{"formula": "TiCo2PtSi4", "sg": "Pm", "xc": "PET-OMat-S (machine-learned potential)", "B0 [GPa]": 157}
{"formula": "Cd3SeTe2", "sg": "C222", "xc": "PET-OMat-S (machine-learned potential)", "atomic volume [Å³/atom]": 30.3}
{"formula": "MnVSb2", "sg": "P-3m1", "xc": "LAK", "density of states within about 0.2 eV of the Fermi energy [states/eV per atom]": 0.474, "average vF [10⁵ m/s]": 4.514, "near-EF spin polarization [%]": 16.41, "maximum site-projected spin moment [μB]": 3.525}
{"formula": "4H-zinc sulphide", "case": "ε_biax = +0.8% in the (0001) plane", "xc": "GGA-PBE", "remark": "without LO-TO splitting", "highest-frequency Γ mode without LO–TO splitting [cm-1]": 321, "measured": "unstrained ZnS (F-43m): highest zone-centre phonon 277 cm⁻¹ (Raman scattering at room temperature)"}
{"formula": "Ru3Rh", "sg": "P-6m2", "xc": "GGA-PBE", "B0 [GPa]": 296}
{"formula": "CoTi2Si", "sg": "F-43m", "case": "ε_biax = -1% in the (001) plane", "xc": "r²SCAN", "maximum site-projected spin moment [μB]": 1.403}
{"formula": "In2Ga2AsSb3", "sg": "Cm", "case": "+0.5% biaxial strain in the (001) plane", "xc": "GGA-PBEsol", "atomic volume [Å³/atom]": 30.1}
{"formula": "MnCaF4", "sg": "I4/mcm", "case": "ε_biax = -1.2% in the (001) plane", "xc": "GGA-PBE", "atomic volume [Å³/atom]": 13.2}
{"formula": "ordered LiCl0.5Br0.5", "sg": "P3m1", "case": "ε_biax = -1% in the (0001) plane", "xc": "r²SCAN", "elastic strain energy [meV atom⁻¹]": 0.539, "mean in-plane stress (negative in compression) [GPa]": -0.389}
{"formula": "ordered HgS0.5Se0.5", "sg": "P3m1", "xc": "PET-OMAD-S (machine-learned potential)", "C44 [GPa]": 11.93, "Poisson's ratio (Voigt–Reuss–Hill average)": 0.383, "aggregate compressional wave velocity VP [km s⁻¹]": 3.020, "polycrystalline shear wave velocity [km s⁻¹]": 1.317, "Debye temperature (elastic) [K]": 147.6}
{"formula": "Ni4Cu3MgO8", "sg": "R-3m", "xc": "PBE+U", "formation energy per atom [eV/atom]": -1.26}
{"formula": "lanthanum tantalate", "sg": "P-4m2", "xc": "GGA-PBEsol", "calculated band-gap energy [eV]": 1.94}
{"formula": "FePdCo2", "sg": "P2_1/m", "case": "-2.25% (001) biaxial strain, out-of-plane dimension fixed", "xc": "MACE-MPA-0 (machine-learned potential)", "elastic strain energy [meV atom⁻¹]": 13.56, "mean in-plane stress (negative in compression) [GPa]": -8.211}
{"formula": "GaIn3Te2Se2", "sg": "F222", "case": "-2% [001] uniaxial strain", "xc": "WC", "atomic volume [Å³/atom]": 28.1}
{"formula": "Rh2Th", "sg": "P6_3/mmc", "xc": "r²SCAN+SOC", "atomic volume [Å³/atom]": 18.9, "measured": "volume 18.09 Å³/atom (diffraction)"}
{"formula": "VFe2As3O12", "sg": "Cmm2", "xc": "PBE+U", "formation energy per atom [eV/atom]": -1.77}
{"formula": "Mg4GeSiO8", "sg": "P3m1", "case": "+1.6% uniaxial deformation along [0001], cell otherwise fixed", "xc": "PET-MAD-S 1.6 (machine-learned potential)", "elastic strain energy [meV atom⁻¹]": 2.845, "uniaxial stress (tension positive) [GPa]": 5.293}
{"formula": "BST50", "sg": "Amm2", "case": "ε_biax = +1% in the (001) plane", "xc": "GGA-PBEsol", "one-third of the trace of the high-frequency dielectric tensor": 6.198, "directionally averaged long-wavelength refractive index": 2.490, "measured": "Ba0.5Sr0.5TiO3 (alloy, Pm-3m): electronic permittivity 5.43 (298 K, square of refractive index, film deposited at 25% OMR, refractive index squared), refractive index 2.45 (film, at 470 nm, 298 K)"}
{"formula": "LuYO3", "sg": "P3m1", "xc": "LAK", "remark": "doubtful", "electron band mass [m_0]": 0.52}
{"formula": "cubic perovskite PTO", "case": "Pmmm prior to relaxation", "xc": "PBE+rVV10L", "formation energy per atom [eV/atom]": -2.40, "measured": "PbTiO3 (macedonite, P4mm): formation enthalpy -1198.7 kJ/mol, or -2.4847 eV/atom (298.15 K)"}
{"formula": "WTiSi4", "sg": "Amm2", "case": "-3.6% uniaxial deformation along [001], cell otherwise fixed", "xc": "MACE-MPA-0 (machine-learned potential)", "remark": "doubtful: it relaxed to a cell whose proportions differ from the given one's by over 8%", "elastic strain energy [meV atom⁻¹]": 10.40, "uniaxial stress (tension positive) [GPa]": -7.197}
{"formula": "cubic BTO", "case": "ε_biax = +1.2% in the (001) plane", "xc": "GW (G0W0 from PBE)", "calculated band-gap energy [eV]": 2.93, "measured": "unstrained BaTiO3 (Pm-3m): band gap 3.41 eV (thermal gap from high-temperature equilibrium conductivity (above 600 C), conductivity minimum vs PO2)"}
{"formula": "C40 chromium disilicide", "xc": "PET-MAD-S 1.6 (machine-learned potential)", "atomic volume [Å³/atom]": 11.7, "measured": "volume 12.02 Å³/atom (diffraction)"}
{"formula": "KSbSTe", "sg": "Pmm2", "xc": "rVV10", "remark": "doubtful", "density of states within about 0.4 eV of the Fermi energy [states/eV per atom]": 0.370}
{"formula": "ordered Li0.25Na1.75O", "sg": "C2/m", "xc": "mBJ", "remark": "doubtful", "hole eff. mass (directional harmonic avg.) [m_0]": 3.402}
{"formula": "AlGaIn2Se6", "sg": "P-6m2", "xc": "PBEsol+D3", "formation energy per atom [eV/atom]": -0.51}
{"formula": "Sn2In2Ag", "sg": "I4/mmm", "xc": "PET-OMAD-S (machine-learned potential)", "B0 [GPa]": 51}
{"formula": "BiBa3NaO6", "sg": "R-3c", "case": "+2% uniaxial deformation along [1-100], cell otherwise fixed", "xc": "LDA", "remark": "doubtful", "hole eff. mass (directional harmonic avg.) [m_0]": 1.952}
{"formula": "HfZrTiSe6", "case": "sheet, -1.2% biaxial strain in its plane", "xc": "GGA-PBEsol", "elastic strain energy [meV atom⁻¹]": 2.930, "average in-plane stress (tensile positive) [N/m]": -1.004}
{"formula": "MoTa3Te8", "sg": "P-6m2", "xc": "optB88-vdW", "remark": "doubtful", "density of states within about 0.4 eV of the Fermi energy [states/eV per atom]": 0.577}
{"formula": "PbSrBr4", "sg": "P4/nmm", "case": "at a pressure of 2 GPa", "xc": "PET-MAD-S 1.6+D3(BJ) (machine-learned potential)", "atomic volume [Å³/atom]": 29.5}
{"formula": "titanium ditelluride", "case": "isolated sheet", "xc": "rSCAN", "work function [eV]": 5.03}